Computed values

According to LDA, FeCo$_{2}$Ni (P4/mmm, #123) (remark: doubtful) has a bulk modulus of 230 GPa.
At the PBEsol level, hexagonal ZnSe shows a bulk modulus of 65 GPa. In the lab, ZnSe (F-43m) shows a bulk modulus of 62.4 GPa.
At the SevenNet-l3i5 (machine-learned potential) level, Ga$_{4}$Al$_{2}$N$_{3}$P$_{3}$ (P3m1, #156) shows a bulk modulus of 96 GPa.
According to r2SCAN, bct Sn (I4/mmm) has a bulk modulus of 51 GPa. As measured, it has a bulk modulus of 56.65 GPa (body-centered tetragonal, high-pressure phase, extrapolated to zero pressure, diamond anvil XRD).
According to PET-OMat-S (machine-learned potential), RuNi3Cu2Al4 (P3m1) has a bulk modulus of 137 GPa.
At the PBEsol level, CO2 (P3221) shows a bulk modulus of 196 GPa. Measurements on CO2 (I, Pa-3) find a bulk modulus of 6 GPa (high-pressure phase, zero-pressure value).
According to PET-OMAD-S (machine-learned potential), VW$_{3}$CN$_{3}$ (Cm, #8) has a bulk modulus of 293 GPa.
At the GFN1-xTB (tight binding) level, TiMo$_{3}$S$_{8}$ (P-6m2, #187) (remark: doubtful: it relaxed to a cell whose proportions differ from the given one's by over 8%) shows a bulk modulus of 54 GPa.
At the SevenNet-l3i5 (machine-learned potential) level, Ba$_{2}$ZrNbO$_{6}$ (P4/mmm, #123) shows a bulk modulus of 150 GPa.
At the PET-MAD-S 1.6 (machine-learned potential) level, In$_{2}$CN (P4/mmm, #123) shows a bulk modulus of 158 GPa.
According to PBE, MnFePt$_{6}$ (Fm-3m, #225) has a bulk modulus of 221 GPa.
According to MACE-MPA-0 (machine-learned potential), HfWTe$_{8}$ (P422, #89) has a bulk modulus of 36 GPa.